DFT results

We ran r2SCAN on Rh$_{2}$MgBa$_{2}$ (Immm) and found that its Ba 5d partial density of states at the Fermi level per eV per Ba atom is 0.32 and its Rh 4d partial density of states at the Fermi level per eV per Rh atom is 0.24.
We ran r2SCAN on CsCeO$_{5}$As (C2/c) and found that its energy spacing of the two uppermost valence bands is 0.09 eV.
We ran r2SCAN+rVV10 shifted to the HSE06 gap on ThCaLi$_{2}$Te$_{4}$ (P2/m) and found that its refractive index at 589 nm for light polarized at 52° to a is 3.03, its index of refraction at 589 nm for light polarized 32° from the c-axis is 3.14 and its refractive index along the b axis at 589 nm is 3.15.
We ran r2SCAN+rVV10 on PaTlLiCl$_{6}$ (P$\bar{3}$1c) and found that its depth of the opposite-spin VBM below the overall VBM is 2.15 eV and its opposite-spin conduction band edge above the CBM is 0.34 eV.
We ran r2SCAN+rVV10 on C$_{6}$H$_{6}$KLiO$_{7}$ (P$\bar{1}$) and found that its mean atomic volume is 9 Å^3/atom. When it is measured, the volume is 9.89 Å³/atom (300 K, diffraction).
When Ni2InAs (Pbcm) is calculated with r2SCAN, the width of the energy range where the principal components of Re ε differ in sign is 0.00 eV and the mean imaginary dielectric constant ε₂ due to interband transitions at wavelengths of 800 to 2500 nm is 36.
When SnP$_{2}$S$_{6}$ (R3) is calculated with r2SCAN+rVV10, the average Bader volume of Sn is 15.3 Å3, the average Bader volume of P is 11.0 Å3 and the average Bader volume of S is 27.7 Å3.
When NiV (Pmma) is calculated with r2SCAN, the average V Bader charge is 0.86 e and the average Ni Bader charge is -0.86 e.